First-principles data

Pd2InGa (No. 123), (110) surface plane, thickness t = 6.5 Å by hybrid DFT (HSE06) (remark: doubtful) → density of states within about 0.2 eV of the Fermi level 0.513 states/eV per atom
CeScSb (No. 139) by MACE-MPA-0 (machine-learned potential) → volume 27.5 Å³ per atom
BiGaO3 (No. 54), Zr-for-Bi substitution, 1/8 substitution by PET-OMat-S+D3(BJ) (machine-learned potential) → substitution energy -4.73 eV
CuTa2O6 (Immm), Sn substituting for Ta, 1 in 8 by hybrid DFT (HSE06) (remark: doubtful) → calculated widest gap near the Fermi level 1.575 eV [measured: undoped CuTa2O6 (phase not stated): band gap 2.4 eV (approximate)]
YWN3 (No. 63), (001) surface plane, thickness t = 12.0 Å by WC (remark: doubtful: it includes the strain energy of another functional's geometry) → surface energy 1.30 J/m²
Mg3Nb6O11 (P-3m1), V substituting for Mg (4-fold site), 1 in 6 by PBE0-1/3 (remark: doubtful: the moment doesn't fit the electron count, so bands are partly filled on this k-mesh) → calculated widest gap near the Fermi level 0.778 eV, calculated gap between filled and empty levels 0.000 eV, net spin moment of the cell 1.5 μB, largest spin moment on one atom 1.835 μB
Y2CoNiB2N2 (P-4m2) by MS0 → density of states within about 0.4 eV of the Fermi level 0.310 states/eV per atom
PtZn4Ag4 (No. 8) by HISS → volume 15.9 Å³ per atom
WTi2O6, (10-10) film, about 13 Å thick (on the ordered crystal's own axes) by MS0 (remark: doubtful) → work function 3.23 eV
MgZn3O4 (Cc), Cu substituting for Zn (site 3 of 3), 1 in 12 by LC-ωPBE (remark: doubtful) → calculated widest gap near the Fermi level 8.045 eV [measured: Mg0.25Zn0.75O (alloy, wurtzite, P63mc): band gap 3.8 eV (film, 300 K, optical absorption)]
Hf3Ta2S5Se5 (No. 156) by HSE06+D3(BJ) → density of states within about 0.4 eV of the Fermi level 0.256 states/eV per atom
Ta3Nb5N8 (No. 187), C-for-N substitution (site 1 of 4), x_C = 12.5% by DFT-LDA → density of states within about 0.4 eV of the Fermi level 0.246 states/eV per atom
SrRuSi3 (I4mm) by AM05 → density of states within about 0.4 eV of the Fermi level 0.504 states/eV per atom
fluorite-type PtSn2 (Fm-3m), (110) surface, 9.1 Å film by hybrid DFT (HSE06) → density of states within about 0.2 eV of the Fermi level 0.255 states/eV per atom
Zr2V3Ir (No. 194), (10-10) surface plane, thickness t = 4.4 Å by hybrid DFT (HSE06) (remark: doubtful: it includes the strain energy of another functional's geometry) → surface energy 2.34 J/m²
zinc orthostannate (No. 65), (110) surface plane, thickness t = 14.4 Å by SCAN+rVV10 (remark: doubtful: it includes the strain energy of another functional's geometry) → surface energy 0.73 J/m²
Co5CuAl6 (No. 65), (010) surface plane, thickness t = 18.2 Å by DFT (PBEsol) → mean distance to the nearest neighbour 2.428 Å, distance between the film's outermost nuclei 16.50 Å, shortest distance between two atoms 2.348 Å
zirconium ruthenium phosphide (No. 157), neutral P vacancy (next to 6 Ru and 3 Zr), 27-site supercell by AM05 → density of states within about 0.4 eV of the Fermi level 0.488 states/eV per atom
CaZnGa3 (No. 119), (100) surface plane, thickness t = 6.2 Å by DFT (r2SCAN) → surface energy 1.00 J/m²
TiSnTaS6 (Cm), neutral S vacancy (next to 2 Sn and 1 Ti), 27-atom cell, from the pure elements by rVV10 → formation energy 1.00 eV
LiNbO3-type zinc metastannate, Re-for-Zn substitution, 1/8 substitution by r²SCAN+rVV10 (remark: doubtful: differences from other cells or methods may come from unequal k-meshes, smearings or other settings) → largest spin moment on one atom 1.676 μB
Y6ScGaN8 (R-3m), neutral Y vacancy (site 3 of 3), 48-atom cell by DFT (r2SCAN) (remark: doubtful: the moment doesn't fit the electron count, so bands are partly filled on this k-mesh) → net spin moment of the cell 2.212 μB, largest spin moment on one atom 0.377 μB
RuPtNi2Al2 (No. 99), neutral Ru vacancy, 24-site supercell by DFT (r2SCAN) → mean outward shift of the defect site's first shell of neighbours -0.048 Å, largest shift of a host atom 0.093 Å
SrTiF6 (Fm-3m), Bi substituting for Ti, 1 in 4 by DFT (PBEsol) → net spin moment of the cell 1 μB, largest spin moment on one atom 0.236 μB